Computed values

formula	space group	system	method	remark	result	expt.
TiSSe	P3m1	sheet, 4 ML	PBE+D3(BJ)	doubtful	electron work function 5.53 eV	-
Ir₂PtPdSi₄	Pm	neutral Pd self-interstitial, calculated in a cell of 32 atoms	MS2	-	D(E) averaged from about 0.4 eV below to about 0.4 eV above E_F 0.180 states/eV per atom	-
cobalt disilicide	I4/mmm	neutral Si vacancy, biaxial ε_∥ = -1.2% on (001), 24 atoms/cell	GGA-PBE	-	average nearest-neighbor outward relaxation at the defect site -0.018 Å; largest atomic shift in the host crystal 0.047 Å	-
MnZn	Pm3̄m	-	GGA-PBEsol	-	D(E) averaged from about 0.2 eV below to about 0.2 eV above E_F 0.511 states/eV per atom; avg. Fermi velocity v_F 3.078 10⁵ m/s; degree of spin polarisation around E_F -49.77 %; largest single-site spin moment (m_max) 2.798 μB	Mn0.50Zn0.50 (alloy, β1, CsCl type, Pm-3m): ordered moment 3.4 μB (for Mn, canted, total Mn moment, neutron diffraction)
rubidium aluminate	Pna2₁	(010) slab, d_slab = 8.0 Å	GGA-PBEsol	-	theoretical energy band gap 2.77 eV	-
ordered Mg₀.₅Zn₀.₅O	P4/mmm	-	GGA-PBEsol	-	ρ 5.283 g/cc; average nearest-neighbor distance 2.119 Å; average distance from Mg to its 6 nearest neighbors 2.122 Å; average distance from Zn to its 6 nearest neighbors 2.122 Å	-
ordered In₀.₅Al₀.₅P	P4̄m2	Ga dopant on an Al site, sublattice concentration 1/8	r2SCAN+D4	-	substitutional energy 0.50 eV	-
Na₄H₃F	Pm3̄m	-	rev-vdW-DF2	-	harmonic mean of the directional hole effective masses 0.918 m0; mixing enthalpy with respect to Fm3̄m NaF and Fm3̄m NaH 5.512 meV per atom	-
Mg₂ZnSi₂	P2/c	(001) slab, d_slab = 16.7 Å	r²SCAN	-	specific surface energy 0.77 J m-2	-
HfTi₂Si₃C₆	Cm	(010) slab, d_slab = 9.7 Å	GGA-PBEsol	-	theoretical minimum direct energy gap 0.830 eV	-
ordered MgSn₀.₂₅Si₀.₇₅N₂	C2	neutral Mg on the Si site (site 2 of 2), calculated in a cell of 32 atoms	PBE+D3(BJ)	-	total spin magnetic moment of the cell 2 μB; largest single-site spin moment (m_max) 0.409 μB	-
silica	C222₁	-	MACE-MPA-0+D3(BJ) (machine-learned potential)	-	mean atomic volume 14.8 Å³ per atom	volume 15.08 Å³/atom (diffraction)